First-principles data

* monoclinic Ag₂HgSnS₂Te₂ (space group #5): GGA-PBEsol cell volume per atom 27.9 Å^3/atom
* W5Mo (space group C2/m), +1.2% biaxial strain in the (100) plane: r²SCAN cell volume per atom 16.2 Å^3/atom
* monoclinic Fe₉Ge (space group #12), +0.8% [001] uniaxial strain: MACE-MPA-0 (machine-learned potential) cell volume per atom 12.0 Å^3/atom
* YbPd2Pt (space group P4/mmm): r²SCAN (remark: doubtful) cell volume per atom 16.9 Å^3/atom
* rhombohedral In₄AlN₄Sb (space group #160), under biaxial strain of +1% in the (0001) plane: PET-MAD-S 1.6 (machine-learned potential) cell volume per atom 17.9 Å^3/atom
* Cu4CdHgSn2Te8 (space group Amm2): GGA-PBEsol cell volume per atom 29.5 Å^3/atom
* cubic BSe (space group #225): LDA cell volume per atom 12.4 Å^3/atom
* rhombohedral As₂Te₃, under biaxial strain of +1.5% in the (0001) plane: rev-vdW-DF2 cell volume per atom 28.5 Å^3/atom; vs measured: unstrained As2Te3 (C2/m): volume = 28.45 Å³/atom (diffraction)
* tetragonal TaTiW₂Mo₂ (space group #139): LDA cell volume per atom 15.4 Å^3/atom
* trigonal Al₃Se₂S (space group #156): HSE06+D3(BJ) cell volume per atom 22.7 Å^3/atom
* monoclinic Sr₂UP₂O₁₀ (space group #12): HSE06 cell volume per atom 14.3 Å^3/atom
* Mo3WO12 (space group Cm), +2% biaxial strain in the (001) plane: r2SCAN+rVV10 cell volume per atom 12.4 Å^3/atom
* orthorhombic Ta₂AsP (space group #44), ordered Imm2 structure with 17% unlike-atom pairs: PET-OMat-S (machine-learned potential) cell volume per atom 16.8 Å^3/atom
* cubic SiBr₄ (space group #217): PET-MAD-S 1.6+D3(BJ) (machine-learned potential) cell volume per atom 38.1 Å^3/atom; vs measured: SiBr4 (P21/c): volume = 33.91 Å³/atom (147 K, diffraction)
* Sc2IrZn (space group Fm-3m): PET-OMat-S (machine-learned potential) cell volume per atom 17.6 Å^3/atom
* gamma-N: LDA cell volume per atom 16.4 Å^3/atom
* HgS (space group R3m): Stillinger-Weber (force field) cell volume per atom 25.1 Å^3/atom; vs measured: HgS (F-43m): volume = 25.05 Å³/atom (diffraction)
* tetragonal FeGaAl (space group #107): OFR2 cell volume per atom 12.4 Å^3/atom
* tetragonal ZrPt₃ (space group #139): SevenNet-0 (machine-learned potential) cell volume per atom 16.8 Å^3/atom; vs measured: ZrPt3 (Pm-3m): volume = 15.88 Å³/atom (diffraction)
* monoclinic Fe₂Pt₆CuAg (space group #8): EAM (force field) cell volume per atom 13.8 Å^3/atom
* tetragonal CeCoGeH (space group #129), under biaxial strain of -2.4% in the (110) plane: LDA cell volume per atom 13.4 Å^3/atom; vs measured: unstrained CeCoGeH (P4/nmm): volume = 15.78 Å³/atom (diffraction)
* rhombohedral KIrF₆ (space group #166): GGA-PBEsol cell volume per atom 15.2 Å^3/atom
* triclinic C₁₄H₁₄N₄O₆ (space group #2), at p = 4.5 GPa: HSE06+D3(BJ) cell volume per atom 7.6 Å^3/atom; vs measured: C14H14N4O6 (P-1) at ambient pressure: volume = 9.09 Å³/atom (100 K, diffraction)
* monoclinic TiRh₂Al₅ (space group #10): HSE06 cell volume per atom 14.6 Å^3/atom
* rhombohedral Mg₂Hg₂SSe₃ (space group #160): r²SCAN cell volume per atom 27.0 Å^3/atom
* trigonal La₂Y₃LuO₉ (space group #156): HSE06 cell volume per atom 14.3 Å^3/atom
* orthorhombic Cu₂ZnTiTe₄ (space group #39): GGA-PBEsol cell volume per atom 26.7 Å^3/atom
* tetragonal CaCoSb₂ (space group #129), at p = 4 GPa: LDA cell volume per atom 20.3 Å^3/atom
* tetragonal La₂Ir₃RhGe₄ (space group #115), at p = 5 GPa: GGA-PBEsol cell volume per atom 17.8 Å^3/atom
* orthorhombic NbPdSi (space group #62), under biaxial strain of +1% in the (001) plane: r²SCAN cell volume per atom 15.2 Å^3/atom
* L12 PdCu₃: r²SCAN cell volume per atom 12.4 Å^3/atom; vs measured: volume = 12.56 Å³/atom (diffraction)
* orthorhombic CdMgSe₂ (space group #59): r2SCAN+rVV10 cell volume per atom 26.7 Å^3/atom